Formula  Symmetry  System  Functional  Remark  Result  measured
C14 Laves phase TiFe2  -  +3% uniaxial strain parallel to [11-20]  DFT-PBEsol  -  average volume per atom 12.0 Å^3/atom  unstrained TiFe2 (P63/mmc): volume 13.00 Å³/atom (diffraction)
Te3O4  Pmmm  at 8 GPa  MACE-MPA-0+D3(BJ) (machine-learned potential)  doubtful: it relaxed to a cell whose proportions differ from the given one's by over 8%  average volume per atom 19.1 Å^3/atom  -
Gd1 O6 Ru1 Sr2  P2_1/c, monoclinic  -  PBE+U  -  average volume per atom 14.3 Å^3/atom  -
alpha-GaN  -  -1% uniaxial strain parallel to [0001]  DFT-PBE  -  calculated bandgap 2.01 eV  unstrained GaN (wurtzite, P63mc): band gap 3.5 eV
Al4MgZnO8  F-43m  -  DFT-PBE  doubtful  directional harmonic mean hole mass ⟨1/mh*⟩⁻¹ 1.072 m_e  -
Mn3CoSi4  R3  -2% uniaxial strain along [0001]  DFT-PBE  -  magnetization M 0.22 μB per atom  -
rhombohedral WS2  -  -1% uniaxial strain parallel to [0001]  GFN1-xTB (tight binding)  -  calculated bandgap 1.77 eV  unstrained WS2 (3R, R3m): optical gap 2.07 eV
BaSrP4O12  P2/m  -  RPBE  -  directional harmonic mean hole mass ⟨1/mh*⟩⁻¹ 2.872 m_e  -
Pd3Ru2PtSi3  Amm2  +1% biaxial strain in the (001) plane  DFT-PBEsol  -  longest Pt bond length in the first coordination shell 2.957 angstrom; relative change in the (001) interplanar spacing -1.357 %  -
ideal beta-cristobalite GeO2  -  -  HSE06@PBE  -  calculated bandgap 4.65 eV  GeO2 (amorphous): optical gap 5.63 eV
H1 Li4 N1  I4_1/a, tetragonal  -  DFT-PBE  -  calculated bandgap 1.98 eV  -
cubic Li3Bi  Fm-3m  -  DFT-PBE  -  me* 0.34 m_e  -
Sr3TiMoO7  I4mm  -1.6% uniaxial strain along [100]  PET-OMat-S (machine-learned potential)  -  energy difference ΔE with respect to the unstrained lattice 1.961 meV/atom; uniaxial stress (tension positive) -3.031 GPa  -
zinc blende InP  -  -2% (001) biaxial strain  DFT (LDA)  without LO-TO splitting  maximum zone-center phonon frequency (no LO-TO splitting) 318 cm^-1  unstrained InP (zinc blende, F-43m): highest zone-centre phonon 302 cm⁻¹ (confocal micro-Raman)
S7 Se1 W4  Cm, monoclinic  -1% (100) biaxial strain  PBE+D3(BJ)  -  average volume per atom 17.4 Å^3/atom  -
Cu2 Li2 Se1 Te1  P4mm, tetragonal  -  DFT-PBEsol  -  min. optical phonon freq. at Γ (imag. as negative) 50.16 cm^-1  -
Ni1 Pd1 Si2  Pmn2_1, orthorhombic  +2% (010) biaxial strain  DFT (LDA)  -  calculated bandgap 0.00 eV  -
In4Se3S  P3m1  P3m1 order with 17% unlike pairs  HSE06@PBE  -  calculated bandgap 1.00 eV  -
GaAlAsSb  R3m  +1.5% shear strain between [1-100] and [11-20]  PBE+D3(BJ)  -  energy difference ΔE with respect to the unstrained lattice 0.466 meV/atom; τ_shear 0.554 GPa  -
Bi2Te3  R-3m  -1.2% biaxial strain in the (0001) plane  GFN1-xTB (tight binding)  -  energy difference ΔE with respect to the unstrained lattice 1.168 meV/atom; average in-plane normal stress (+ tensile, − compressive) -0.515 GPa  -
C5 Nb1 Ta2 Ti2  R3m, rhombohedral  -  PET-OMat-S (machine-learned potential)  -  average volume per atom 10.9 Å^3/atom  -
P2 Pb1 Si1  P3m1, trigonal  -0.5% (0001) biaxial strain  PBE+D3(BJ)  -  energy difference ΔE with respect to the unstrained lattice 0.585 meV/atom; average in-plane normal stress (+ tensile, − compressive) -0.661 GPa  -
Co2 Fe1 Ni1  P4/mmm, tetragonal  -1% (100) biaxial strain  DFT-PBEsol  -  mean density of states in a window of roughly ±0.2 eV centred on EF 0.924 states/eV per atom; average Fermi velocity 2.974 10⁵ m/s; spin polarization around the Fermi energy -55.52 %; largest local spin magnetic moment μ_spin 2.564 μ_B; energy difference ΔE with respect to the unstrained lattice 1.719 meV/atom; average in-plane normal stress (+ tensile, − compressive) -2.441 GPa  -
Ruddlesden-Popper Sr2ZrO4  -  uniaxial ε_[110] = +1%, ε⊥ = 0  DFT (r2SCAN)  -  mean nearest-neighbour (NN) spacing 2.177 angstrom; d_min(Sr–first shell) 2.405 angstrom; longest Sr bond length in the first coordination shell 2.405 angstrom  -